| compound | space group | system | functional | remark | result | expt. |
|---|---|---|---|---|---|---|
| Mg<sub>2</sub>Cd<sub>4</sub>STe<sub>5</sub> | P3m1 | - | DFT-HSE06 | - | calculated smallest direct gap 1.702 eV; hole mass (harmonic mean over directions) 0.327 m_e | - |
| zinc hexafluorostannate | R-3 | - | GW (G0W0@r²SCAN) | - | calculated smallest direct gap 8.133 eV | - |
| In3Ga2AlSb6 | Pmm2 | - | B3PW91 | - | calculated smallest direct gap 0.902 eV | - |
| Al<sub>6</sub>PAs<sub>3</sub>Sb<sub>2</sub> | P-4m2 | - | MN15 | - | calculated smallest direct gap 2.758 eV | - |
| Ga7NP6 | I-4m2 | - | GW (G0W0@PBEsol) | - | calculated smallest direct gap 1.506 eV | - |
| ScGaAl2N4 | P-42m | - | r²SCAN+rVV10 | - | calculated smallest direct gap 3.897 eV | - |
| zinc selenate | I4<sub>1</sub>/a | - | DFT-HSE06 | - | calculated smallest direct gap 4.528 eV | - |
| Al4PAs2Sb | P-42m | - | HISS | - | calculated smallest direct gap 1.545 eV | - |
| β-selenium dioxide | - | +1.6% (001) biaxial strain, out-of-plane dimension fixed | PBE0 | - | calculated smallest direct gap 5.966 eV | - |
| ZnBa<sub>2</sub>Te<sub>2</sub>F<sub>2</sub> | P-4m2 | - | PBEsol+D3 | - | calculated smallest direct gap 1.654 eV | - |
| double perovskite ReBa<sub>2</sub>LiO<sub>6</sub> | Fm-3m | - | DSH | - | calculated smallest direct gap 4.031 eV | - |
| Al2PSb | P3m1 | -3% uniaxial strain along [11-20] | DFT-HSE06 | - | calculated smallest direct gap 0.780 eV | - |
| AlBN<sub>2</sub> | P3m1 | - | DD-r²SCANH | - | calculated smallest direct gap 7.272 eV | - |
| titanite-type CaSi<sub>2</sub>O<sub>5</sub> | C2/c | - | DFT-PBEsol | - | calculated smallest direct gap 5.147 eV | - |
| lanthanum fluorosulfide | R-3m | - | LC-ωPBE | - | calculated smallest direct gap 9.281 eV | LaSF (P4/nmm): band gap = 2.8 eV (optical absorption edge) |
| GaIn<sub>4</sub>P<sub>4</sub>As | I-4m2 | at 1 GPa | DSH | - | calculated smallest direct gap 1.408 eV | - |
| Hf<sub>2</sub>CdCaO<sub>6</sub> | Imm2 | - | GW (G0W0@PBEsol) | - | calculated smallest direct gap 4.175 eV | - |
| Cu<sub>2</sub>NaKSe<sub>2</sub> | P-3m1 | (0001) plane strained biaxially by -2% | r²SCANh | - | calculated smallest direct gap 1.216 eV | - |
| α-quartz GeO2 | P3121 | +4.5% shear strain between [1-100] and [11-20] | DFT-r2SCAN | - | calculated smallest direct gap 4.224 eV | unstrained GeO2 (hexagonal, quartz type, P3121): band gap = 6.6 eV |
| In<sub>2</sub>CdSiO<sub>6</sub> | R3 | - | WC | - | calculated smallest direct gap 1.608 eV | - |
| Sn2BiNbO6 | R3 | - | vdW-DF-C09 | - | calculated smallest direct gap 2.345 eV | - |
| chalcopyrite zinc silicon nitride | - | - | CAM-B3LYP | - | calculated smallest direct gap 8.011 eV | - |
| SnSi<sub>5</sub>C<sub>6</sub> | P3m1 | - | GLLB-SC | - | calculated smallest direct gap 3.300 eV | - |
| famatinite Cu<sub>3</sub>SbS<sub>4</sub> | - | (100) plane strained biaxially by +0.8% | DFT-HSE06 | doubtful | calculated smallest direct gap 0.783 eV | unstrained Cu3SbS4 (famatinite, I-42m): band gap = 0.74 eV (298 K) |